Within PET-OMAD-S (machine-learned potential), CaMoS2Cl (I-4m2) (-3% uniaxial strain along [100]) is found to have a volume per atom of 23.1 Å^3/atom. Within r2SCAN+D3(BJ), Ca2H2ClBr (P4mm) (-2% biaxial strain in the (001) plane) is found to have a volume per atom of 17.6 Å^3/atom. rock-salt BaTe was studied in DFT (PBEsol), where its volume per atom equals 41.9 Å^3/atom. Measurements on it find a volume of 42.62 Å³/atom (diffraction). WSnS4 (P-6m2) was studied in r2SCAN+rVV10, where its volume per atom equals 20.1 Å^3/atom. Within DFT (r2SCAN), Cs$_2$ZnBr$_4$ (Pnma) is found to have a volume per atom of 38.6 Å^3/atom. In the lab, it shows a volume of 38.24 Å³/atom (diffraction). YSb5O12 (R-3m) was studied in MACE-MPA-0 (machine-learned potential), where its volume per atom equals 14.2 Å^3/atom. Within DFT (PBEsol), ZrN (P6$_3$/mmc) (initialized in the P63/mmc phase) is found to have a volume per atom of 11.8 Å^3/atom. Measurements on ZrN (Fm-3m) find a volume of 11.99 Å³/atom (diffraction). Within PET-OMat-S+D3(BJ) (machine-learned potential), Cs$_2$S (P4$_2$/mnm) is found to have a volume per atom of 53.6 Å^3/atom. In experiments on Cs2S (Pnma), the volume is 39.93 Å³/atom (diffraction). monoclinic InVP2Cl2 (No. 6) (-0.5% equibiaxial strain in (100)) was studied in rev-vdW-DF2, where its volume per atom equals 20.9 Å^3/atom. Within PBE+D3(BJ), Mo4SeTe7 (Pm) is found to have a volume per atom of 23.6 Å^3/atom. CuGa$_5$Se$_8$ (P$\bar{4}$2m) (uniaxial strain ε = -1.2% along [110]) was studied in PET-MAD-S 1.6 (machine-learned potential), where its volume per atom equals 23.8 Å^3/atom. Hg$_2$ZnTe$_3$ (Imm2) (uniaxial strain ε = +3% along [010]) was studied in CHGNet 0.3.0 (machine-learned potential) (remark: doubtful: it relaxed to a cell whose proportions differ from the given one's by over 8%), where its volume per atom equals 34.1 Å^3/atom. Within DFT (PBEsol), BaAg$_2$ZrTe$_4$ (Cmm2) is found to have a volume per atom of 32.7 Å^3/atom. full-Heusler TiRu$_2$Al was studied in DFT (PBEsol), where its volume per atom equals 13.7 Å^3/atom. rhombohedral NdOF (R$\bar{3}$m) (-1.5% equibiaxial strain in (0001)) was studied in CHGNet 0.3.0 (machine-learned potential), where its volume per atom equals 15.0 Å^3/atom. When unstrained NdOF (R-3m) is measured, the volume is 14.74 Å³/atom (diffraction). Within PBE+D3, rutile ZnF$_2$ (uniaxial strain ε = +3% along [001]) is found to have a volume per atom of 12.0 Å^3/atom. When unstrained ZnF2 (P42/mnm) is measured, the volume is 11.56 Å³/atom (293 K, diffraction). Within MACE-MPA-0 (machine-learned potential), LiAg$_3$Rh$_2$O$_6$ (C2/m) is found to have a volume per atom of 12.9 Å^3/atom. AgCu$_5$Sn$_2$ (Pm) (+1% equibiaxial strain in (001)) was studied in DFT (LDA), where its volume per atom equals 14.3 Å^3/atom. Within PET-OMat-S (machine-learned potential), In$_2$AlPAs$_2$ (Cm) (P = 4.5 GPa) is found to have a volume per atom of 24.6 Å^3/atom. Within DFT (PBEsol), ScNbSi$_4$ (I4/mmm) is found to have a volume per atom of 17.1 Å^3/atom. Within DFT (PBEsol), LiCuB2C2 (Imm2) (+0.8% uniaxial strain along [001]) is found to have a volume per atom of 8.1 Å^3/atom. Cd$_3$HgTe$_4$ (Cm) was studied in Stillinger-Weber (force field), where its volume per atom equals 33.9 Å^3/atom. Hf$_2$Zr$_3$N$_5$ (R$\bar{3}$m) was studied in PET-OMat-S (machine-learned potential), where its volume per atom equals 12.0 Å^3/atom. Within DFT (LDA), PHF$_2$ (P2$_1$2$_1$2$_1$) (P = 1.5 GPa) is found to have a volume per atom of 10.2 Å^3/atom.